{"formula": "HfZr3O8", "sg": "I-42m", "case": "+1% [001] uniaxial strain", "xc": "GGA-PBE", "E_strained − E_unstrained [meV atom⁻¹]": 0.712, "stress along the uniaxial loading direction (positive for tension) [GPa]": 2.335}
{"formula": "InBAl2N4", "sg": "Cm", "xc": "GGA-PBEsol", "volume per atom [Å³ per atom]": 10}
{"formula": "AgCd2AlTe4", "sg": "P1", "xc": "MACE-MPA-0 (machine-learned potential)", "Hill shear modulus [GPa]": 10.99, "E_Hill [GPa]": 29.79, "highest Γ-point phonon frequency of the simulation cell [cm-1]": 306.3, "total energy with respect to the Pmm2-ordered phase [meV atom⁻¹]": -6.785, "Poisson's ratio (Voigt–Reuss–Hill average)": 0.355, "longitudinal sound velocity vl (polycrystalline) [km s⁻¹]": 3.056}
{"formula": "Ta3Mo3N4", "sg": "P4mm", "xc": "GGA-PBE", "density of states N(E) averaged over approximately EF ± 0.2 eV [states/eV per atom]": 0.316}
{"formula": "half-Heusler LiMgP", "sg": "F-43m", "case": "+0.5% uniaxial strain along [110]", "xc": "HSE06@PBE", "calculated smallest direct gap [eV]": 3.319}
{"formula": "CdTiH3F3", "sg": "Pmmm", "case": "+1.2% [010] uniaxial strain", "xc": "GGA-PBEsol", "maximum first-shell Cd–neighbour separation r_max [Å]": 1.933, "average transverse strain [%]": -0.057}
{"formula": "rutile TaO2", "lab value": "TaO2 (I41/a): volume 11.31 Å³/atom (diffraction)", "xc": "GGA-PBE", "volume per atom [Å³ per atom]": 12}
{"formula": "Ti3WSi8", "sg": "Amm2", "xc": "SCAN", "density of states N(E) averaged over approximately EF ± 0.4 eV [states/eV per atom]": 0.451}
{"formula": "Au3Ag3Ga2", "sg": "P-6m2", "xc": "PET-OMat-S (machine-learned potential)", "volume per atom [Å³ per atom]": 18}
{"formula": "Cd2AsI", "sg": "R-3m", "case": "+1% isotropic strain within the (10-10) plane", "xc": "GGA-PBEsol", "volume per atom [Å³ per atom]": 26}
{"formula": "SrTi2GeO6", "sg": "P4/mmm", "case": "at 2 GPa", "xc": "GGA-PBEsol", "remark": "doubtful", "electron band mass [m_e]": 0.57}
{"formula": "Pb2OSe", "sg": "P-4m2", "xc": "rev-vdW-DF2", "enthalpy of formation [eV/atom]": -0.4}
{"formula": "Mg3O2S", "sg": "P-3m1", "xc": "GGA-PBE", "enthalpy of formation [eV/atom]": -2.1}
{"formula": "NbPt2Se4Te2", "sg": "C2/m", "xc": "LDA", "enthalpy of formation [eV/atom]": -0.3}
{"formula": "WMoS2Se2", "sg": "P3m1", "xc": "r2SCAN+D3(BJ)", "volume per atom [Å³ per atom]": 19}
{"formula": "MnFeNi6", "sg": "P4/mmm", "xc": "LDA", "magnetic moment [Bohr magnetons per atom]": 1.1}
{"formula": "Cs", "sg": "Im-3m", "lab value": "volume 110.45 Å³/atom (5 K, diffraction)", "xc": "r²SCAN", "volume per atom [Å³ per atom]": 123}
{"formula": "ZnPbO2", "sg": "P4mm", "case": "under 3 GPa pressure", "xc": "mBJ", "calculated smallest direct gap [eV]": 2.877}
{"formula": "HfNbO4", "sg": "Pc", "xc": "GGA-PBEsol", "enthalpy of formation [eV/atom]": -3.1}
{"formula": "Al4PAs3", "sg": "Amm2", "case": "+1.8% [001]/[010] shear strain", "xc": "r2SCAN+rVV10", "calculated smallest direct gap [eV]": 1.652}
{"formula": "Fe2ZrSi2", "sg": "I4/mmm", "case": "+2.4% biaxial strain in the (001) plane", "xc": "GGA-PBEsol", "strain perpendicular to the (001) plane [%]": -2.440}
{"formula": "LaY2TiO6", "sg": "P3m1", "xc": "MACE-MPA-0 (machine-learned potential)", "lowest zone-center optical phonon frequency (negative if imaginary) [cm-1]": -116.1}
{"formula": "Ti2NbPt", "sg": "Fm-3m", "xc": "PET-OMat-S (machine-learned potential)", "longitudinal sound velocity vl (polycrystalline) [km s⁻¹]": 5.029, "transverse elastic wave velocity in the polycrystal [km s⁻¹]": 2.515, "θD from the mean sound velocity [K]": 332.5}
{"formula": "Na2MoCl3Br3", "sg": "R3m", "xc": "PET-OMat-S (machine-learned potential)", "enthalpy of formation [eV/atom]": -1.2}